Calculated properties

Compound  Space group  System  measured  Method  Remark  Computed band gap [eV]
zirconium titanate  I4_1md, No. 109  under an applied pressure of 12 GPa  ZrTiO4 (alloy, Pbcn) at ambient pressure: band gap 3.65 eV (diffuse reflectance at room temperature)  revTPSS  -  2.5
Sb2Ga2SSe5  Cm  -  -  r2SCAN+D3(BJ)  -  0.3
C18H10F6  P-1, No. 2  under an applied pressure of 2 GPa  -  DD-PBE0  -  2.4
lead tin cadmium telluride PbSn2Cd2Te5  I4mm, No. 107  with the lattice vectors of PbSn2Zn2Te5  -  r²SCAN  -  0.0
diplatinum silicide  P6_3/mmc, No. 194  -  -  SCAN  -  0.0
Pb2ZnSTe2  I4/mmm, No. 139  under an applied pressure of 4.5 GPa  -  MS-PBEl  -  0.0
intermetallic Ir3Au2  R-3m, No. 166  -  -  BLYP  -  0.0
barium zirconium arsenide BaZrAs2  P6_3/mmc, No. 194  -0.5% isotropic strain within the (10-10) plane  -  HSE06  -  0.0
strontium magnesium selenide Sr2MgSe3  P-3m1, No. 164  with the lattice vectors of Sr2MgS3  -  HSE06  -  2.7
brannerite-type ZnV2O6  C2/m  +2% uniaxial strain along [001], other dimensions held  unstrained ZnV2O6 (C2/m): band gap 2.09 eV (powder, diffuse reflectance)  PBEsol  -  2.2
caesium lead bromide  P4/mbm, No. 127  uniaxial strain ε = -3% along [100]  -  HSE06  -  2.5
vanadium cobalt iridium silicide V2CoIrSi2  P-4m2, No. 115  -  -  LDA  -  0.1
Al7P2As3Sb2  R3m  -  -  TM  -  0.4
Sn4Se3Te  -  isolated sheet, with the lattice vectors of Ge4Se3Te  -  HSEsol  doubtful: the cells may differ in a second way, such as a distortion that only some of them made, so their differences needn't come from the stated change  0.5
Ti3SbO2  P-3m1  -  -  HISS  -  0.0
Cu2ZnGa2S5  Cm  -  -  HSE06  -  1.7
phosphorus(V) iodide  P4/nmm, No. 129  under an applied pressure of 4 GPa  -  M06-SX  -  0.0
B-type scandium sesquioxide  C2/m, No. 12  under an applied pressure of 6 GPa  Sc2O3 (Ia-3) at ambient pressure: band gap 6.3 eV  HSE06  -  5.3
TaNi4Al5  P4/mmm  -  -  HSE06  -  0.0
rubidium lithium tungsten oxide RbLiWO4  P6_3, No. 173  -  -  evGW@r2SCAN  -  7.7
intermetallic Ni2AgCu5  Pmm2, No. 25  uniaxial strain ε = -3% along [100]  -  r²SCAN  -  0.0
MgSbTe2I  C2/m, No. 12  -  -  HSE06  -  1.7
ZnTlGaSe2Te2  C2, No. 5  -  -  HSE06  -  0.9
tin vanadium molybdenum telluride Sn2VMo2Te10  P-3m1, No. 164  -  -  PBEsol+DMFT  -  0.0
Sr2Au2AsSb  P-6m2, No. 187  -  -  PBEsol  -  0.0
intermetallic CaNb2In4  I4/mmm, No. 139  -  -  HSE06  -  0.0
Cs2PoI6  Fm-3m, No. 225  +4.5% biaxial (110) strain at constant perpendicular cell length  -  r²SCAN  -  1.9
Pb4Hg2S5Se  P3m1, No. 156  -  -  HSEsol  -  1.0
Sr2PdPt5Al4  Cmmm  -  -  HSEsol  -  0.0
Pd3Ni3Ag2AuSn6  R3, No. 146  -2% isotropic strain within the (10-10) plane  -  optPBE-vdW  -  0.0
Ta2RhAuCo2Cd2  P-4m2, No. 115  +1% isotropic strain within the (110) plane  -  PBEsol  -  0.0
intermetallic Fe4MnPd3  P4/mmm, No. 123  -  -  PBEsol+DMFT  -  0.0